When ordered Rb0.5Li0.5Te0.25Se0.75 (space group #156) (at 0.5 GPa) is calculated with PBE, the directional harmonic mean hole mass ⟨1/m_h*⟩⁻¹ is 1.199 m₀.

We ran HSE06 on rock-salt LiBr (space group Fm-3m) and found that its calculated direct band gap is 6.121 eV. Experimentally, it has a band gap of 7.6 eV.

When InGaAl2O6 (space group R3) (+4.5% uniaxial strain along [1-100]) is calculated with PBE, the calculated direct band gap is 2.849 eV.

We ran r2SCAN on Ge2SiC3 (space group #8) (remark: doubtful: it includes the strain energy of another functional's geometry) and found that its E_f is 0.50 eV per atom.

When delta2-MoN (+2.25% biaxial strain in the (10-10) plane) is calculated with PBE, the atomic volume is 10.4 Å3/atom. In experiments on unstrained MoN (P63mc), the volume is 10.01 Å³/atom (diffraction).

When HfSn2 (space group P6222) (+2.4% biaxial strain in the (0001) plane) is calculated with r2SCAN, the atomic volume is 23.2 Å3/atom.

We ran PET-OMat-S (machine-learned potential) on ordered VGe0.5Sn0.5 (space group #156) and found that its atomic volume is 19.4 Å3/atom.

When WReSe3Te (space group #44) is calculated with PBE+D3(BJ), the maximum spin magnetic moment on a single atom is 0.465 μ_B.

We ran r2SCAN on FeNiSiO4 (space group Pnma) and found that its maximum spin magnetic moment on a single atom is 3.650 μ_B.

When InGa2Sb2As (space group #119) is calculated with PBE, the calculated density is 5.298 g/cm³, the nearest-neighbor distance averaged over all atoms is 2.652 Å, the unit cell dimension a is 4.387 Å, the length of lattice vector c is 18.66 Å and the Sb-site bond length averaged over the 4 nearest neighbours is 2.749 Å.

When PbSiCSn (space group #160) (on the lattice of GeSiCSn) is calculated with rev-vdW-DF2, the DOS within ~0.2 eV of E_F is 0.333 states/eV per atom and the average band velocity magnitude at E_F is 9.263 10⁵ m/s.

We ran PBE0@PBE on rhombohedral double perovskite Ba2BiTaO6 (+2% biaxial strain in the (0001) plane, other dimensions held) and found that its calculated band gap E_g is 4.48 eV. Experiment gives Ba2BiTaO6 (R-3) a band gap of 3.2 eV (film, 40 nm, optical absorption).

We ran MACE-MPA-0+D3(BJ) (machine-learned potential) on YLuGa2O6 (space group #121) and found that its softest optical mode frequency at q = 0 (negative if unstable) is -228.8 cm^-1.

When CdSnAs2 (space group #166) is calculated with revPBE, the longitudinal acoustic velocity (polycrystalline average) is 3.791 km s⁻¹, the v_t (polycrystal) is 1.952 km s⁻¹ and the θ_D^el is 224.3 K. Measurements on CdSnAs2 (I-42d) find a transverse speed of sound of 2.06 km/s and a Debye temperature of 234.4 K (T -> 0 K).

When a 2D form of Mo2ReS6 is calculated with PBEsol, the DOS within ~0.2 eV of E_F is 0.485 states/eV per atom.

We ran PBEsol on zinc-blende HfC (+2.4% uniaxial strain along [111]) and found that its atomic volume is 15.7 Å3/atom.

When TaN (space group #194) (on the lattice of ZrN) is calculated with PBE, the nearest-neighbor distance averaged over all atoms is 2.299 Å and the Ta-site bond length averaged over the 6 nearest neighbours is 2.299 Å.

We ran PBE+D3(BJ) on InGaTe2 (space group P-6m2) and found that its softest optical mode frequency at q = 0 (negative if unstable) is 20.12 cm^-1.

When ordered W0.5Mo0.5 (space group #40) (+1.6% biaxial strain in the (010) plane) is calculated with r2SCAN, the atomic volume is 16.4 Å3/atom.

We ran LDA on ReSeTe (space group #187) and found that its net magnetic moment μ is 0.00 μB per atom.

We ran r2SCAN on YScGa2O6 (space group P-3m1) (-3% biaxial strain in the (10-10) plane) and found that its effective mass of electrons is 0.39 m₀.

When ordered Ge0.5Si0.5O2 (space group #82) (-1% uniaxial strain along [001]) is calculated with HSE06@PBE, the calculated band gap E_g is 6.71 eV.

We ran PBEsol on Sc2O2S (space group P63/mmc) (remark: without LO-TO splitting) and found that its highest optical phonon frequency at Γ is 605 cm^-1.

When ordered In0.25Ga0.75S (space group #156) is calculated with PET-OMat-S+D3(BJ) (machine-learned potential), the single-crystal elastic constant C44 is 10.76 GPa and the Poisson's ratio from the Hill-averaged bulk and shear moduli is 0.240.

When KBa6Sc (space group P-6m2) is calculated with SCAN, the DOS within ~0.2 eV of E_F is 1.843 states/eV per atom.

We ran rSCAN on SbCl3 (space group #148) (at 1 GPa) (remark: doubtful) and found that its effective mass of electrons is 1.54 m₀.

When GeSi2N4 (space group #160) (-3% uniaxial strain along [0001]) is calculated with PBE, the static k value is 13.4.

We ran rev-vdW-DF2 on Sn6S (space group #163) (+1% biaxial strain in the (0001) plane) and found that its atomic volume is 26.6 Å3/atom.

When ordered Sc0.25In0.5Al0.25N (space group #99) is calculated with PBE, the directional harmonic mean hole mass ⟨1/m_h*⟩⁻¹ is 0.666 m₀.

When wurtzite AlSb (+2.25% shear strain between [11-20] and [0001]) is calculated with AM05, the E_strain is 1.076 meV per atom and the shearing stress (τ) is 0.520 GPa.

We ran PBEsol on B2 TiAu and found that its net magnetic moment μ is 0.36 μB per atom.

When V2MnCoAs2 (space group #160) (-1.5% biaxial strain in the (11-20) plane) is calculated with PBE, the atomic volume is 13.8 Å3/atom.